First-principles data

Hf2B3C (#44) was studied in HSE06, where its calculated band gap equals 0.0 eV.

MgLa2SnO6 (#148) was studied in r2SCAN0, where its calculated band gap equals 7.2 eV.

Within evGW0@r2SCAN, SnSeTe (#24) is found to have a calculated band gap of 2.3 eV.

Within PBEsol, Cu2Al3 (#164) (under biaxial strain of -1.6% in the (10-10) plane) is found to have a calculated band gap of 0.0 eV.

Within HSE06, Ca2TiO4 (#91) (under uniaxial strain of +1.5% in the [001] direction, other dimensions fixed) is found to have a calculated band gap of 4.9 eV.

MoC (P63/mmc) was studied in HSE12s+SOC, where its calculated band gap equals 0.0 eV. In experiments on MoC (phase not stated), the band gap is 0 eV (a metal, no gap).

Within PBEsol, 211 MAX phase Ti2AlC (under biaxial strain of +3% in the (10-10) plane) is found to have a calculated band gap of 0.0 eV. When unstrained Ti2AlC (MAX phase, P63/mmc) is measured, the band gap is 0 eV (a metal, no gap).

In2Al6AsPSb6 (Cm) was studied in HSE06, where its calculated band gap equals 0.8 eV.

Within r2SCAN, ZrSnSi2O8 (#82) (+3% biaxial strain in (001), no Poisson relaxation) is found to have a calculated band gap of 3.0 eV.

Within EV93, Ca3N2 (#12) is found to have a calculated band gap of 1.7 eV. As measured, Ca3N2 (α, anti-bixbyite, Ia-3) has a band gap of 1.55 eV.

Within HSE06, Ga2B3NP4 (#160) is found to have a calculated band gap of 0.0 eV.

TlLuTe2 (#194) was studied in PBEsol, where its calculated band gap equals 0.2 eV.

Within r2SCAN, ZrCrRh2 (#47) is found to have a calculated band gap of 0.0 eV.

NbCoSe2 (#115) (+3.6% biaxial strain in (001), no Poisson relaxation) was studied in LDA, where its calculated band gap equals 0.0 eV.

As4Te3 (R-3m) was studied in HSE12, where its calculated band gap equals 0.0 eV.

Within r2SCAN, Sr2Ta2O7 (#36) (under biaxial strain of +3% in the (001) plane) is found to have a calculated band gap of 3.3 eV. Measurements on unstrained Sr2Ta2O7 (Cmcm) find a band gap of 4.5 eV.

fergusonite LuNbO4 (C2/c) (+4.5% biaxial strain in the (001) plane) was studied in PBEsol, where its calculated band gap equals 3.7 eV.

BaLaNO (#160) was studied in PBEsol, where its calculated band gap equals 0.9 eV.

CuSbAs (#198) (under an applied pressure of 1 GPa) was studied in PBEsol, where its calculated band gap equals 0.0 eV.

K2MnCl4Br2 (#139) was studied in r2SCAN, where its calculated band gap equals 0.7 eV.

Within PBEsol, RuNiCu3Al5 (#99) is found to have a calculated band gap of 0.0 eV.

PF3 (#40) was studied in LC-ωPBE, where its calculated band gap equals 13.1 eV.

CaCoCuSi2 (#119) was studied in HSE06, where its calculated band gap equals 0.0 eV.

Within HSE06, BaYBS4 (C2/m) is found to have a calculated band gap of 2.5 eV.

Within PBEsol, Cd2Zn2Se3Te (#5) is found to have a calculated band gap of 0.7 eV.

C3H3BrN2O3 (#11) (under biaxial strain of -1% in the (001) plane) was studied in HSE06+D3, where its calculated band gap equals 4.3 eV.

Li3Mg (#225) (constrained to the Li3Tl lattice) was studied in r2SCAN, where its calculated band gap equals 0.0 eV.

wurtz-stannite AgCd2GaS4 was studied in HSE06, where its calculated band gap equals 2.2 eV. When it is measured, the band gap is 2.15 eV (300 K).

Within HSE06, Au2Pb5 (#166) (under an applied pressure of 1 GPa) is found to have a calculated band gap of 0.0 eV.

CdB2O4 (I4/m) (-1.2% uniaxial strain along [001]) was studied in DD-RSH-CAM, where its calculated band gap equals 6.2 eV.

TiSnTaSe6 (#156) was studied in HSE06, where its calculated band gap equals 0.0 eV.

Within LDA, BaCaAl4O8 (#6) (under biaxial strain of -0.75% in the (100) plane) is found to have a calculated band gap of 4.2 eV.